Plasma energy, by material and method

### rock-salt TiN
| source | value | notes |
|---|---|---|
| expt. | 7 eV | - |
| r²SCAN | 7.861 eV | calculated |
| rSCAN | 7.868 eV | calculated |
| LDA | 8.007 eV | calculated |
| GGA-PBE | 7.655 eV | calculated |
| r2SCAN+D3(BJ) | 7.963 eV | calculated |
| GGA-PBEsol | 7.917 eV | calculated |
| rev-vdW-DF2 | 7.676 eV | calculated |
| r2SCAN, from the Fermi surface | 7.86 eV | calculated |

### NbSe2 (P63/mmc)
| source | value | notes |
|---|---|---|
| expt. | 1.21 eV | along c, conductivity sum rule to 8 |
| GGA-PBEsol | 3.959 eV | calculated |
| r²SCAN | 3.716 eV | calculated |
| PBE+D3(BJ) | 3.245 eV | calculated |
| r2SCAN, from the optical spectrum | 3.2 eV | calculated |

### bcc K
| source | value | notes |
|---|---|---|
| expt. | 3.72 eV | bcc, optical |
| GGA-PBEsol | 4.231 eV | calculated |
| PW91 | 4.223 eV | calculated |
| AM05 | 4.168 eV | calculated |
| GGA-PBE | 4.168 eV | calculated |
| optPBE-vdW | 4.224 eV | calculated |
| revPBE | 4.027 eV | calculated |
| r²SCAN | 4.242 eV | calculated |
| LDA | 4.236 eV | calculated |

### LaAlSi (I41md)
| source | value | notes |
|---|---|---|
| expt. | 1.49 eV | single crystal, 295 K, infrared reflectivity |
| r²SCAN | 1.43 eV | calculated |
| r2SCAN, from the Fermi surface | 1.43 eV | calculated |

### TaS2 (P63/mmc)
| source | value | notes |
|---|---|---|
| expt. | 2.98 eV | single crystal, in the basal plane, in-plane reflectivity |
| r2SCAN, from the optical spectrum | 2.11 eV | calculated |
| r2SCAN+rVV10 | 2.13 eV | calculated |
| r2SCAN, from the Fermi surface | 2.11 eV | calculated |
| a sum over the Fermi surface (r2SCAN on LDA's structure, without spin-orbit coupling) | 3.32 eV | calculated |

### GdCuAl3 (I4mm)
| source | value | notes |
|---|---|---|
| expt. | 3.38 eV | in the basal plane, 295 K, Drude-Lorentz fit of reflectivity |
| expt. | 3.31 eV | in the basal plane, 13 K, Drude-Lorentz fit of reflectivity |
| r²SCAN | 4.31 eV | calculated |

### Rh (Fm-3m)
| source | value | notes |
|---|---|---|
| expt. | 4.16 eV | from infrared Drude fit, optical |
| expt. | 5.19 eV | from infrared Drude fit, optical |
| LDA | 10.25 eV | calculated |
| GGA-PBEsol | 10.22 eV | calculated |
| GGA-PBE | 9.861 eV | calculated |
| AM05 | 9.807 eV | calculated |
| LDA (VWN) | 10.24 eV | calculated |
| r2SCAN+rVV10 | 10.33 eV | calculated |
| SCAN | 10.43 eV | calculated |
| r²SCAN | 10.32 eV | calculated |

### C54 TiSi2 (Fddd)
| source | value | notes |
|---|---|---|
| expt. | 4.2 eV | Drude fit to optical constants |
| r²SCAN | 5.32 eV | calculated |
| r2SCAN, from the Fermi surface | 5.33 eV | calculated |
| r2SCAN+rVV10 | 5.345 eV | calculated |
| r2SCAN, from the optical spectrum | 5.32 eV | calculated |
| GGA-PBEsol | 5.144 eV | calculated |

### Ta (Im-3m)
| source | value | notes |
|---|---|---|
| expt. | 6.2 eV | - |
| GGA-PBEsol | 9.091 eV | calculated |
| r2SCAN+rVV10 | 8.901 eV | calculated |
| r²SCAN | 8.863 eV | calculated |
| optB86b-vdW | 8.919 eV | calculated |
| LDA | 9.439 eV | calculated |
| GGA-PBE | 8.725 eV | calculated |
| PW91 | 9.121 eV | calculated |
| revPBE | 8.739 eV | calculated |

### ZrSiS (P4/nmm)
| source | value | notes |
|---|---|---|
| expt. | 3.17 eV | in the basal plane, 295 K, polarised reflectivity |
| r2SCAN+rVV10, from the optical spectrum | 2.65 eV | calculated |
| r2SCAN, from the optical spectrum | 2.58 eV | calculated |
| r²SCAN | 2.52 eV | calculated |

### α-MnAs
| source | value | notes |
|---|---|---|
| expt. | 3.03 eV | polycrystal, optical measurement |
| r2SCAN, from the Fermi surface | 5.15 eV | calculated |
| r²SCAN | 5.11 eV | calculated |

### Na (Im-3m)
| source | value | notes |
|---|---|---|
| expt. | 5.91 eV | from optical plasma edge, core polarisation neglected |
| expt. | 5.71 eV | bcc, optical |
| expt. | 5.7 eV | by fitting optical data |
| LDA | 6.272 eV | calculated |
| revPBE | 6.04 eV | calculated |
| WC | 5.946 eV | calculated |
| GGA-PBEsol | 6.03 eV | calculated |
| RPBE | 6.049 eV | calculated |
| GGA-PBE | 6.018 eV | calculated |
| PBE+D3(BJ) | 6.265 eV | calculated |
| r²SCAN | 6.114 eV | calculated |